First-principles data

formula, space group, case, method, remark, result, expt.
GeSi7, P-43m, "+2% uniaxial strain along [111], other dimensions held", GGA-PBE, -, theoretical band gap 0.4 eV, -
Cd2SSe, P3m1, "under uniaxial strain of +3% in the [0001] direction, other dimensions fixed", PBE+D3(BJ), -, "energy relative to the unstrained cell 6.255 meV/atom; uniaxial stress, positive in tension 2.530 GPa", -
B11 TiAg, -, (001)-plane biaxial strain: +1.5%, PET-OMAD-S (machine-learned potential), -, volume 17 Å³/atom, unstrained TiAg (P4/mmm): volume 17.17 Å³/atom (diffraction)
GaAl3P2Sb2, P-4m2, +2% biaxial strain in the (001) plane, r²SCAN+D3(BJ), -, theoretical band gap 1.1 eV, -
cubic perovskite BaTiO3, -, (001)-plane biaxial strain: -0.75%, PET-MAD-S 1.6 (machine-learned potential), -, "energy relative to the unstrained cell 1.536 meV/atom; mean in-plane stress, positive in tension -2.606 GPa", -
Li5AgO2S, P4/mmm, -0.75% [100] uniaxial strain, PBE0@PBE, -, theoretical smallest direct gap 4.289 eV, -
TiSiO4, F-43m, -, GGA-PBEsol, -, lattice constant a 7.908 Å; density 1.880 g/cm³; mean distance to the nearest neighbour 1.655 Å, -
GaAl3O6, Cm, -, PW91, -, hole mass (harmonic mean over directions) 3.506 m_e, -
ScAlO3, R-3, -, r2SCAN meta-GGA, -, volume 10 Å³/atom, ScAlO3 (Pnma): volume 9.30 Å³/atom (diffraction)
Zr2S3Te, Pmn2_1, (010)-plane biaxial strain: -3%, rev-vdW-DF2, -, lattice constant a 3.488 Å; lattice constant b 13.30 Å; lattice constant c 6.091 Å; density 4.774 g/cm³; mean distance to the nearest neighbour 2.566 Å; shortest distance from Te to its first shell of neighbours 2.861 Å, -
LiInTe2, P3m1, -, GGA-PBE, doubtful, elastic constant C44 7.01 GPa; Poisson's ratio (Hill average) 0.333; longitudinal speed of sound in a polycrystal 2.749 km/s; transverse speed of sound in a polycrystal 1.377 km/s; elastic Debye temperature 141.4 K, -
Pb2HfZrO6, R3m, (11-20)-plane biaxial strain: +2.4%, GGA-PBE, -, "energy relative to the unstrained cell 10.08 meV/atom; mean in-plane stress, positive in tension 4.541 GPa", -
rock salt ScN, Fm-3m, at a pressure of 20 GPa, GGA-PBE, -, density of states within about 0.2 eV of the Fermi level 0.029 states/eV per atom, -
HfPdSe4, P2/m, -, GGA-PBEsol, doubtful: it includes the strain energy of another functional's geometry, formation energy -0.7 eV/atom, -
SnCl2, -, 2D slab, GGA-PBE, -, ionization potential 6.8 eV, -
Ga3AlB2N6, P-6m2, -, PBE+D3(BJ), -, lattice constant a 3.018 Å; lattice constant c 20.62 Å; density 3.489 g/cm³; mean distance to the nearest neighbour 1.743 Å, -
InI, -, 2D slab, revPBE, -, electron affinity 2.6 eV, -
ScInN2, R-3m, -, GGA-PBEsol, -, theoretical smallest direct gap 2.284 eV, -
MgMnF4, Cmmm, +2% uniaxial strain along [010], GGA-PBE, -, "largest spin moment on one atom 4.481 μB; energy relative to the unstrained cell 1.628 meV/atom; uniaxial stress, positive in tension 2.645 GPa", -
NbWSe4, -, 2D slab, GGA-PBEsol, -, density of states within about 0.2 eV of the Fermi level 0.591 states/eV per atom, -
Fe2PtNi5, Pmmm, -2% biaxial strain in the (001) plane, EAM (force field), -, "energy relative to the unstrained cell 4.586 meV/atom; mean in-plane stress, positive in tension -3.471 GPa", -
Pb2AlBiO6, Fm-3m, -, r2SCAN meta-GGA, doubtful, hole mass (harmonic mean over directions) 1.382 m_e, -
PtRuNi2Si4, Pm, -, SevenNet-l3i5 (machine-learned potential), -, lowest optical phonon at the zone centre (negative if imaginary) 88.13 cm⁻¹, -
La4TlNiO8, Cmmm, -, r2SCAN meta-GGA, -, magnetic moment 0.1 μB/atom, -